Simulation summary

Compound, Space group, Case, experimental value, Functional, Result
SrMgGa4, P6/mmm, -, -, r²SCAN, length of lattice vector a 4.523 angstrom; unit cell dimension c 7.208 angstrom; ρ 5.082 g/cc; mean NN distance 2.804 angstrom; minimum interatomic distance 2.611 angstrom
SrSn2Te3, Pmc21, "Ge substituting for Sn (6-fold site), 1 in 8", -, r²SCAN, length of lattice vector a 4.339 angstrom; cell length b 11.80 angstrom; unit cell dimension c 7.980 angstrom; avg. dopant–NN distance (6 neighbors) 3.194 angstrom; relative change in volume per atom -1.015 %
TaW2S4Se2, Cm, -, -, r2SCAN+D3(BJ), length of lattice vector a 12.58 angstrom; cell length b 3.270 angstrom; unit cell dimension c 9.794 angstrom
NbTe4, C2/c, "Ca_{Nb}, 1/6 substitution", -, PBEsol, length of lattice vector a 9.171 angstrom; cell length b 9.177 angstrom; unit cell dimension c 6.962 angstrom; avg. dopant–NN distance (8 neighbors) 3.050 angstrom; relative change in volume per atom 2.270 %
TiNi5Si, P4/mmm, -, -, r²SCAN, length of lattice vector a 3.625 angstrom; unit cell dimension c 6.237 angstrom
Y6ZnTe2, P-62m, -, -, r²SCAN, length of lattice vector a 8.405 angstrom; unit cell dimension c 4.073 angstrom
HfZrTiN3, P-6m2, -, -, r²SCAN, length of lattice vector a 3.094 angstrom; unit cell dimension c 16.04 angstrom
Ti2Pd9Al, P4/mmm, "Pb_{Al}, 1/4 substitution", -, r²SCAN, length of lattice vector a 3.902 angstrom; unit cell dimension c 11.72 angstrom; avg. dopant–NN distance (12 neighbors) 2.843 angstrom; relative change in volume per atom 1.353 %
stannite Cu2CdGeTe4, -, "Sr_{Cd}, 1/4 substitution", -, r²SCAN, length of lattice vector a 6.292 angstrom; unit cell dimension c 11.88 angstrom; avg. dopant–NN distance (4 neighbors) 3.111 angstrom; relative change in volume per atom 2.603 %
Ti2TaCo7Pt2, P2/m, -, -, r²SCAN, length of lattice vector a 5.204 angstrom; cell length b 3.626 angstrom; unit cell dimension c 8.181 angstrom
Cd2Hg2SSe3, P3m1, "Cl_{S}, 1/4 substitution", -, r²SCAN, length of lattice vector a 4.356 angstrom; unit cell dimension c 14.08 angstrom; avg. dopant–NN distance (4 neighbors) 2.892 angstrom; relative change in volume per atom 2.101 %
CoB2SnO6, R-3, -, "a = 4.723, c = 14.911 Å (300 K, powder X-ray diffraction)", r²SCAN, length of lattice vector a 4.727 angstrom; unit cell dimension c 14.89 angstrom